Calculations on L10 NiFe (P4/mmm, tetragonal) (+1.5% equibiaxial strain in (110)) with LAK yield a DOS within ~0.2 eV of EF of 0.668 states/eV per atom, an electron spin polarization in an energy window around EF of -63.72 %, a highest spin magnetic moment among all atomic sites of 3.085 Bohr magnetons, an E(ε) − E(0) of 2.442 meV atom⁻¹ and a mean in-plane stress σ∥ (positive = tensile) of 2.187 GPa. When unstrained Fe0.5Ni0.5 (alloy, Fm-3m) is measured, the ordered moment is 2.54 μB (single crystal, for Fe, 300 K, disordered, neutron scattering). With BEEF-vdW, we obtain for L12 CrPt3 (-0.75% equibiaxial strain in (001)) a DOS within ~0.2 eV of EF of 1.340 states/eV per atom, an electron spin polarization in an energy window around EF of 54.26 %, a highest spin magnetic moment among all atomic sites of 2.864 Bohr magnetons, an E(ε) − E(0) of 1.514 meV atom⁻¹ and a mean in-plane stress σ∥ (positive = tensile) of -2.106 GPa. Experiment gives unstrained CrPt3 (Pm-3m) an ordered moment of 2.88 μB (for Cr, polarized neutron diffraction). With WC, we obtain for TiTaInC (P63mc) a DOS within ~0.2 eV of EF of 0.335 states/eV per atom. Calculations on VMoSb4 (Cm, monoclinic) with AM05 yield a DOS within ~0.2 eV of EF of 0.585 states/eV per atom. Calculations on Ta4InC2P (P-6m2, hexagonal) with r2SCAN yield a DOS within ~0.2 eV of EF of 0.364 states/eV per atom. With r2SCAN+SOC, we obtain for V3WSi2 (Fmm2) a DOS within ~0.2 eV of EF of 0.930 states/eV per atom. With PBEsol, we obtain for fcc iridium (uniaxial strain ε = -0.75% along [111]) a DOS within ~0.2 eV of EF of 0.907 states/eV per atom, a Fermi-surface average of vF of 7.935 10⁵ m/s, an orientationally averaged unscreened plasma frequency of 10.73 eV, an in-plane Drude plasma frequency of 10.75 eV, a Drude plasma frequency for light polarized along c of 10.71 eV and a bulk resistivity × MFP, directional mean of 3.698 10⁻¹⁶ Ω m². Experiment gives Ir (Fm-3m) a product of resistivity and mean free path of 3.8 10⁻¹⁶ Ω m² (film, 295 K, by Fuchs' model, Fuchs-Sondheimer fit of resistivity against thickness). Calculations on EuFeCoP2 (I-4m2, tetragonal) with LDA yield a DOS within ~0.2 eV of EF of 0.767 states/eV per atom, an electron spin polarization in an energy window around EF of 31.50 % and a highest spin magnetic moment among all atomic sites of 6.553 Bohr magnetons. With LDA, we obtain for ZrGaIn2 (I4/mmm, tetragonal) a DOS within ~0.2 eV of EF of 0.296 states/eV per atom and a Fermi-surface average of vF of 7.195 10⁵ m/s. With MS1, we obtain for Nb2V3Fe (R-3m, rhombohedral) (biaxially strained by +3% in the (0001) plane, cell otherwise fixed) a DOS within ~0.2 eV of EF of 0.817 states/eV per atom, an E(ε) − E(0) of 35.64 meV atom⁻¹ and a mean in-plane stress σ∥ (positive = tensile) of 12.38 GPa. Calculations on NbMoSe3Te (P3m1) (-2% biaxial strain in the (0001) plane) with MS1 yield a DOS within ~0.2 eV of EF of 0.532 states/eV per atom. Calculations on MgTiNi4 (F-43m, cubic) with r2SCAN yield a DOS within ~0.2 eV of EF of 0.680 states/eV per atom, an orientationally averaged unscreened plasma frequency of 2.661 eV and a bulk resistivity × MFP, directional mean of 19.12 10⁻¹⁶ Ω m². Calculations on PtGe (platinum monogermanide) (P4/nmm, tetragonal) with mBEEF yield a DOS within ~0.2 eV of EF of 0.130 states/eV per atom. With r2SCAN+rVV10, we obtain for MgZr3N (Pmmm, orthorhombic) (uniaxial [100] strain of -3.6%, laterally clamped) a DOS within ~0.2 eV of EF of 0.586 states/eV per atom. Calculations on VAgAl2 (P4/mmm, tetragonal) with WC yield a DOS within ~0.2 eV of EF of 0.408 states/eV per atom. With v2-sregTM, we obtain for Cu2HgSnSe2Te2 (Fmm2, orthorhombic) (uniaxial strain ε = -1% along [010]) a DOS within ~0.2 eV of EF of 0.084 states/eV per atom. With r2SCAN, we obtain for Ru2GeO (R3m, rhombohedral) a DOS within ~0.2 eV of EF of 0.753 states/eV per atom and a Fermi-surface average of vF of 2.758 10⁵ m/s. With TPSS, we obtain for Mo3Ru (P4/mmm) (on the lattice of Ta3Ru) a DOS within ~0.2 eV of EF of 1.317 states/eV per atom and a Fermi-surface average of vF of 3.025 10⁵ m/s. With LDA+SOC, we obtain for BaMg3 (Pmmm, orthorhombic) a DOS within ~0.2 eV of EF of 0.802 states/eV per atom. With r2SCAN+rVV10, we obtain for RhPt2Sn (P4/mmm, tetragonal) a DOS within ~0.2 eV of EF of 0.608 states/eV per atom and a Fermi-surface average of vF of 3.123 10⁵ m/s. With PBEsol, we obtain for Zr3NiAuCuAl3 (P-6, hexagonal) a DOS within ~0.2 eV of EF of 0.478 states/eV per atom, a Hill-averaged shear modulus GH of 72.46 GPa, a Young's modulus E in the Hill approximation of 185.9 GPa, a stiffness matrix element C11 of 223.9 GPa, a stiffness matrix element C12 of 90.56 GPa and a stiffness matrix element C13 of 115.1 GPa. With PBEsol, we obtain for ScPdAuSn (F-43m, cubic) (in the unit cell of ScPdCuSn) a DOS within ~0.2 eV of EF of 0.382 states/eV per atom, a Fermi-surface average of vF of 6.355 10⁵ m/s, an orientationally averaged unscreened plasma frequency of 5.161 eV and a bulk resistivity × MFP, directional mean of 12.71 10⁻¹⁶ Ω m². Calculations on Rh7Ga (Fm-3m, cubic) with r2SCAN yield a DOS within ~0.2 eV of EF of 1.000 states/eV per atom. Calculations on LaAg4Zn2 (I4/mmm, tetragonal) with HSE06 yield a DOS within ~0.2 eV of EF of 0.407 states/eV per atom.